Simulation summary

With HSE06@PBE, we obtain for Ga2AlAs3 (space group I-4m2, no. 119) (under biaxial strain of +3% in the (001) plane, other dimensions fixed) a computed band gap of 0.73 eV.
With GGA-PBEsol, we obtain for CaHg5 (space group P6/mmm, no. 191) a computed band gap of 0.00 eV. In experiments on CaHg5 (phase not stated), the band gap is 0 eV (a metal, no gap).
Calculations on K2TeOF4 (space group Cmcm, no. 63) (under an applied pressure of 1.5 GPa) with HSE06@PBE yield a computed band gap of 6.50 eV.
With PBE0@PBE, we obtain for Sr2CaMoO6 (space group Fm-3m, no. 225) (under an applied pressure of 3 GPa) a computed band gap of 4.58 eV. When Sr2CaMoO6 (P21/c) at ambient pressure is measured, the band gap is 2.7 eV (powder, diffuse reflectance).
Calculations on ordered Sn0.5Ge0.5O2 (space group Cmmm, no. 65) (uniaxial strain ε = +1.6% along [100]) with HSE06@PBE yield a computed band gap of 2.24 eV.
Calculations on ZrGeO4 (space group Cmmm) (on the lattice of TiGeO4) with PBEsol0 yield a computed band gap of 4.14 eV.
Calculations on zirconium monosulfide (ZrS) (space group P4/nmm, no. 129) (-1% equibiaxial strain in (100)) with GGA-PBEsol yield a computed band gap of 0.00 eV. As measured, unstrained ZrS (NaCl type, Fm-3m) has a band gap of 0 eV (a metal, no gap).
With GGA-PBEsol, we obtain for In2GaYN4 (space group Pm, no. 6) a computed band gap of 0.66 eV.
Calculations on LuAgV4O12 (space group P-1) with HSE06+D3(BJ)-ATM yield a computed band gap of 2.68 eV.
With GW (G0W0 from PBEsol), we obtain for vacancy-ordered double perovskite cesium titanium(IV) chloride (under an applied pressure of 6 GPa) a computed band gap of 4.37 eV. In the lab, Cs2TiCl6 (Fm-3m) shows an optical gap of 2.54 eV (film, optical absorption onset).
Calculations on Co4Pt3Pd (space group Pmmm) with DFT-LDA yield a computed band gap of 0.00 eV.
Calculations on Cu2PbO2 (space group C2/c, no. 15) (-0.75% equibiaxial strain in (010)) with HSE yield a computed band gap of 1.64 eV. In experiments on unstrained Cu2PbO2 (C2/c), the band gap is 1.7 eV (powder, optical measurement).
With WC, we obtain for ordered CdS0.5Se0.5 (space group P4/mmm, no. 123) (-1% equibiaxial strain in (001)) a computed band gap of 0.00 eV.
With LAK, we obtain for ZrSnGe4Si2O16 (space group Cm, no. 8) (uniaxial strain ε = -2.4% along [001]) a computed band gap of 3.31 eV.
With PBE0, we obtain for LaYCr2O6 (space group R3, no. 146) (under an applied pressure of 2.5 GPa) a computed band gap of 5.21 eV.
With GGA-PBEsol, we obtain for ε-triiron nitride (-1% equibiaxial strain in (11-20)) a computed band gap of 0.00 eV.
With DFT-LDA, we obtain for ordered PbS0.5Se0.5 (space group Pmm2, no. 25) (uniaxial strain ε = +1% along [010]) a computed band gap of 0.37 eV. Measurements on unstrained PbS0.5Se0.5 (alloy, Fm-3m) find a band gap of 0.33 eV (300 K).
Calculations on potassium bismuthate (KBiO3) (space group R-3c, no. 167) with HSE06@PBE (remark: doubtful: the step to a band edge, which was taken from another method's bands, may not hold here) yield a computed band gap of 0.42 eV. In experiments on KBiO3 (phase not stated), the band gap is 2.04 eV.
With GGA-PBEsol, we obtain for ordered CdSn2S1.5Se1.5 (space group P2/m, no. 10) (keeping the Pb2Sn4S3Se3 lattice) (remark: doubtful: the gap is so narrow that the bands may be crossed or inverted) a computed band gap of 0.13 eV.
With LAK, we obtain for ordered PbS0.2Se0.4Te0.4 (space group R3m, no. 160) (+1.2% equibiaxial strain in (0001)) a computed band gap of 0.94 eV.
With DFT-LDA, we obtain for MgHgS2 (space group R3m) a computed band gap of 0.73 eV.
With GGA-PBE, we obtain for GaAl2BN4 (space group Pm, no. 6) (under an applied pressure of 6 GPa) a computed band gap of 3.37 eV.
Calculations on a 2D form of ordered NiSe0.5Te0.5 (+2.4% uniaxial strain along the shortest lattice vector) with GGA-PBEsol yield a computed band gap of 0.00 eV.
Calculations on ordered Hf0.5Ti0.5O2 (space group I-4m2, no. 119) with HSEsol yield a computed band gap of 3.76 eV. Experimentally, Hf0.5Ti0.5O2 (orthorhombic, Pbcn) has an optical gap of 3.42 eV (film, annealed, indirect allowed transition, XPS Hf:Ti 0.38:0.62, optical absorption).